Crystal; Symmetry; Case; Functional; Remark; Result; observed
GaSc4N5; R-3m; -; PET-OMAD-S (machine-learned potential); -; E_form -1.71 eV per atom; -
WPtSe4; P2/m; -; DFT (LDA); -; N(E) within ~0.2 eV of EF 0.544 states/eV per atom; -
AlGa5In2N8; P3m1; -; PET-MAD-S 1.6 (machine-learned potential); -; E_form -0.59 eV per atom; -
bcc elemental iron; Im-3m; starting from orthorhombic Fmmm; DFT-PBE; -; volume 11.3 Å^3/atom; volume = 11.78 Å³/atom (298 K, diffraction)
Al2GaP2As; Imm2; -; DFT-PBE; -; "modulus of rigidity (Hill average) 45.43 GPa; E_VRH 113.5 GPa; Poisson's ratio (Voigt–Reuss–Hill average) 0.249; empirical-model Hv 6.859 GPa; aggregate compressional wave velocity VP 6.402 km/s"; -
SnMgO2; P4mm; -; PBEsol+D3; -; volume 16.5 Å^3/atom; -
NiIr; P4/mmm; at the lattice parameters of CoNi; DFT (LDA); -; maximum site-projected spin moment 0.000 Bohr magnetons; -
Fe3GeS4O; P-6m2; +2.4% (0001) biaxial strain; MACE-MPA-0 (machine-learned potential); -; volume 18.4 Å^3/atom; -
monoclinic tungsten diphosphide; -; -; DFT-PBE; -; N(E) within ~0.2 eV of EF 0.296 states/eV per atom; -
magnesium silicon nitride; R3m; -; PET-MAD-S 1.6 (machine-learned potential); -; volume 10.8 Å^3/atom; -
AlGaCo2; P4/mmm; +1% (110) biaxial strain; DFT-PBE; -; volume 12.0 Å^3/atom; -
Al3GaZn2O8; Cm; -; DFT (LDA); -; calculated minimum direct band gap 2.481 eV; -
GaIn3TeSe3; P3m1; -; DFT (LDA); -; calculated band gap 0.00 eV; -
fcc elemental tin; -; [111] axis strained uniaxially by +2.4%; GFN1-xTB (tight binding); -; "strain energy per atom 11.02 meV/atom; uniaxial stress (+ tensile, − compressive) 7.001 GPa"; -
GaInNSb; Pmm2; -; MACE-MPA-0 (machine-learned potential); doubtful: it relaxed to a cell whose proportions differ from the given one's by over 8%; lowest optical phonon frequency at Γ (imaginary shown as negative) 68.78 1/cm; -
PbZrBa2O6; I4/m; -; DFT-PBEsol; doubtful; lowest optical phonon frequency at Γ (imaginary shown as negative) 16.42 1/cm; -
W2CoAl5; P4/mmm; +1% uniaxial strain along [100]; DFT-PBE; -; total magnetic moment per atom 0.20 μB per atom; -
ZnCd2MgSe4; Imm2; -; PET-OMat-S (machine-learned potential); -; "shear sound speed (polycrystalline) 1.947 km/s; Debye temperature derived from elastic moduli 215.2 K"; -
ZnMg3O4; Pm-3m; -; SevenNet-l3i5+D3(BJ) (machine-learned potential); -; relative energy E_rel (reference: R-3m structure) -3.27 meV/atom; -
Ni8GeSi7; Pm; [100] axis strained uniaxially by +4.5%; DFT-PBE; -; "lattice parameter a 5.472 Å; unit-cell edge length b 3.186 Å; c lattice constant 11.47 Å; calculated density 6.133 g/cm3; average nearest-neighbor distance ⟨dNN⟩ 2.316 Å; minimum first-shell coordination distance d_min of Si 2.298 Å"; -
CsCl-type TlI; Pm-3m; -; r²SCAN+rVV10; -; volume 36.9 Å^3/atom; volume = 36.99 Å³/atom (diffraction)
Sn2CuAg5; Pm; ε = +1% along [100], all other strain components zero; DFT-PBE; -; N(E) within ~0.2 eV of EF 0.267 states/eV per atom; -
ZnHgSeTe; R3m; [11-20] axis strained uniaxially by +2%; DFT-PBE; -; "strain energy per atom 1.699 meV/atom; uniaxial stress (+ tensile, − compressive) 0.920 GPa"; -
In2GaP2As; Imm2; -; DFT-PBE; -; volume 25.5 Å^3/atom; -
Cd2Zr; Fd-3m; -; PET-OMat-S (machine-learned potential); -; E_form -0.03 eV per atom; -
cubic Laves phase Co2Nb; -; +3% equibiaxial strain in (001), other strain components zero; PET-OMat-S (machine-learned potential); -; "strain energy per atom 30.05 meV/atom; average of the two in-plane principal stresses (tension taken as positive) 12.27 GPa"; -
yttrium orthoniobate; P-4m2; P = 8 GPa; DFT (r2SCAN); doubtful; electron effective mass m* 0.67 m0; -
Cs3Cl2Br; Immm; -; PET-OMat-S+D3(BJ) (machine-learned potential); without LO-TO splitting; highest phonon wavenumber at q = 0 (without LO–TO splitting) 115 1/cm; -
zinc-blende gallium monophosphide; -; -; PET-MAD-S 1.6 (machine-learned potential); -; E_form -0.52 eV per atom; formation enthalpy = -101 kJ/mol, or -0.523 eV/atom
Hg4S3Te; P3m1; -; PET-MAD-S 1.6 (machine-learned potential); -; lowest optical phonon frequency at Γ (imaginary shown as negative) 19.31 1/cm; -
Zn2HgCdS4; P3m1; ordered, space group P3m1, 30% unlike pairs; Stillinger-Weber (force field); -; incompressibility 82 GPa; -
NbRuSr2O6; P4/mmm; -; PW91; doubtful: it includes the strain energy of another functional's geometry; E_form -2.57 eV per atom; -